{"compound": "Hf2NbC3", "space_group": "P-3m1", "method": "r²SCAN", "volume [Å³ per atom]": 12.0}
{"compound": "Sc2Zr2Co2In5", "space_group": "P2/m", "method": "r²SCAN", "volume [Å³ per atom]": 20.3}
{"compound": "PtInGe", "space_group": "F-43m", "method": "r²SCAN", "volume [Å³ per atom]": 20.1}
{"compound": "IrGe", "space_group": "Pnma", "method": "r²SCAN", "volume [Å³ per atom]": 15.7, "expt.": "volume = 15.37 Å³/atom (diffraction)"}
{"compound": "Ca2Ge7O16", "space_group": "P-4b2", "method": "HSE06", "volume [Å³ per atom]": 12.1, "expt.": "volume = 11.92 Å³/atom (295 K, diffraction)"}
{"compound": "BaLu2O4", "space_group": "Pnma", "method": "r²SCANh", "volume [Å³ per atom]": 14.8}
{"compound": "P4Se5", "space_group": "P21", "method": "r²SCAN+rVV10", "volume [Å³ per atom]": 26.8, "expt.": "P4Se5 (Pna21): volume = 26.48 Å³/atom (diffraction)"}
{"compound": "Bi3AsSe2", "space_group": "C2/c", "method": "PBEsol", "volume [Å³ per atom]": 26.9}
{"compound": "CdAlSbSe", "space_group": "R3m", "method": "HSE06+D3", "volume [Å³ per atom]": 27.8}
{"compound": "Cu2TiTe3", "space_group": "C2/m", "method": "r²SCAN", "volume [Å³ per atom]": 23.7, "expt.": "volume = 22.98 Å³/atom (diffraction)"}
{"compound": "MgGaAlTe4", "space_group": "I-4", "method": "HSE06", "volume [Å³ per atom]": 32.7}
{"compound": "Mg3Ag6In", "space_group": "P21/m", "method": "r²SCAN", "volume [Å³ per atom]": 18.1}
{"compound": "BaSiO3", "space_group": "C2/c", "method": "r²SCAN", "volume [Å³ per atom]": 17.1}
{"compound": "Sr2CeO4", "space_group": "Pbam", "method": "HSE06", "volume [Å³ per atom]": 16.2}
{"compound": "YBi12O20", "space_group": "I23", "method": "r²SCAN", "volume [Å³ per atom]": 16.1}
{"compound": "Sm3Mg4Ga4", "space_group": "Immm", "method": "r²SCAN", "volume [Å³ per atom]": 22.4}
{"compound": "Sr(IO3)2·H2O", "space_group": "P21/c", "method": "r²SCAN0", "volume [Å³ per atom]": 14.2, "expt.": "SrH2I2O7 (C2/c): volume = 13.86 Å³/atom (diffraction)"}
{"compound": "Cu3TaTeSe2S", "space_group": "Cm", "method": "HSE06", "volume [Å³ per atom]": 24.1}
{"compound": "Sc4Ir7Si6", "space_group": "Im-3m", "method": "r²SCAN", "volume [Å³ per atom]": 15.2}
{"compound": "γ-calcium orthogermanate", "method": "r²SCAN0", "volume [Å³ per atom]": 14.3, "expt.": "volume = 14.46 Å³/atom (295 K, diffraction)"}
{"compound": "Sr3ZnAl4", "space_group": "Pmmn", "method": "r²SCAN", "volume [Å³ per atom]": 28.1}
{"compound": "RbSb2Se4", "space_group": "P-1", "method": "r²SCAN+rVV10", "volume [Å³ per atom]": 29.9}
{"compound": "ZrTiCo", "space_group": "Imma", "method": "r²SCAN", "volume [Å³ per atom]": 16.1}
{"compound": "orthorhombic zinc tin nitride", "space_group": "Pna21", "method": "HSE06", "volume [Å³ per atom]": 13.4}